DFT results

| formula | space group | method | average volume per atom [Å³/atom] | observed |
|---|---|---|---|---|
| K3MgV2F9 | P-3m1 | r2SCAN+U | 13.6 | - |
| HfPo | P63/mmc, #194 | r2SCAN meta-GGA | 25.4 | volume 23.95 Å³/atom (diffraction) |
| Y6NpO12 | R-3, #148 | r2SCAN meta-GGA | 14.0 | - |
| Ba2Mg4GaSn3 | P-4m2, #115 | r2SCAN meta-GGA | 28.5 | - |
| Ag4AuGa | Amm2, #38 | r2SCAN meta-GGA | 17.1 | - |
| PbMnBr6 | P-31m, #162 | r2SCAN+U+rVV10 | 33.2 | - |
| Y3ScSb4 | P2/c | r2SCAN+rVV10 | 28.5 | - |
| Ag2FeI4 | I-42m, #121 | r2SCAN+U+rVV10 | 35.7 | - |
| TaNb12In3 | Pmmm, #47 | r2SCAN meta-GGA | 18.6 | - |
| NaAgMoBr6 | P-31c, #163 | r2SCAN+U+rVV10 | 27.7 | - |
| (BCl3)(BI2Cl) | Pm, #6 | r2SCAN+rVV10 | 31.6 | - |
| BaMgAg2 | Pmmn, #59 | r2SCAN meta-GGA | 28.8 | - |
| C14H32N6 | P-1, #2 | r2SCAN+rVV10 | 7.2 | - |
| Sc2InGa2 | P4/mbm | r2SCAN meta-GGA | 19.8 | - |
| V7Ru | Im-3m | r2SCAN meta-GGA | 13.2 | - |
| LaAl2 | Imma | r2SCAN meta-GGA | 24.1 | - |